1. indium aluminum antimonide (InAl5Sb6) (Pm), Sb-site Ge (Ge_Sb) (site 6 of 6), on 1 of 12 sublattice sites: DFT-r2SCAN substitution energy 1.07 eV
2. YRh4Ga2Al intermetallic (R-3m), neutral vacancy on the Y sublattice (V_Y), vs. pure elements, 32 atoms/cell: PET-OMat-S (machine-learned potential) formation energy 2.78 eV
3. strontium gallium phosphide (SrGaP) (Pnma): r2SCAN-L calculated gap between filled and empty levels 0.000 eV
4. Cu3SbTe4 (I-42m), (100) surface, 9.0 Å film: DFT-r2SCAN (remark: doubtful: the average over energy may be far from the value at the Fermi level itself, and can even change the other way) density of states within about 0.2 eV of the Fermi level 0.605 states/eV per atom
5. chalcopyrite AlAgS2: DFT-HSE06 volume 21.3 Å³ per atom; vs lab value: volume = 20.80 Å³/atom (diffraction)
6. cesium thallium niobium telluride (CsTl2NbTe4) (I-42m): SevenNet-l3i5 (machine-learned potential) (remark: without LO-TO splitting) highest zone-center phonon 257 cm⁻¹
7. Zr3MnAl3Si2 (P-62m), neutral Mn-on-Si antisite, 27-atom cell: DFT-r2SCAN density of states within about 0.4 eV of the Fermi level 0.623 states/eV per atom
8. MgRhCu2 intermetallic (P4/mmm): optPBE-vdW density of states within about 0.4 eV of the Fermi level 0.510 states/eV per atom